{"formula": "BaSrCrBiS₆", "sg": "F-43m, #216", "xc": "DFT (PBE)", "crystallographic density D_x [g/cm^3]": 4.494, "average nearest-neighbor distance [Å]": 2.606, "cell length a [Å]": 10.01, "mean first-shell distance at the S site [Å]": 2.329}
{"formula": "α-chromium sesquioxide", "case": "at 2.5 gigapascals", "xc": "DFT (PBE)", "relative volume change [%]": -1.159}
{"formula": "Ga₂AlP₂Sb", "sg": "Imm2, #44", "xc": "r2SCAN meta-GGA", "calculated band gap [eV]": 1.1}
{"formula": "wurtzite mercury(II) selenide", "sg": "P6₃mc, #186", "xc": "r2SCAN+D3(BJ)", "cell volume per atom [A^3/atom]": 29, "lab value": "HgSe (F-43m): volume 28.15 Å³/atom (diffraction)"}
{"formula": "Ni12HgAl3", "sg": "P4/mmm", "xc": "DFT (PBE)", "total magnetic moment per atom [μB per atom]": 0.2}
{"formula": "LaYRu₆Sn₄", "sg": "P6/mmm, #191", "xc": "DFT-LDA", "remark": "doubtful", "total magnetic moment per atom [μB per atom]": 0.0}
{"formula": "hafnium(IV) selenide", "sg": "Fm-3m, #225", "xc": "DFT-LDA", "cell volume per atom [A^3/atom]": 22}
{"formula": "Ti₃N₂O₃", "sg": "Cmc2₁, #36", "xc": "SCAN", "remark": "doubtful: it includes the strain energy of another functional's geometry", "formation energy from the elements [eV atom⁻¹]": -2.6}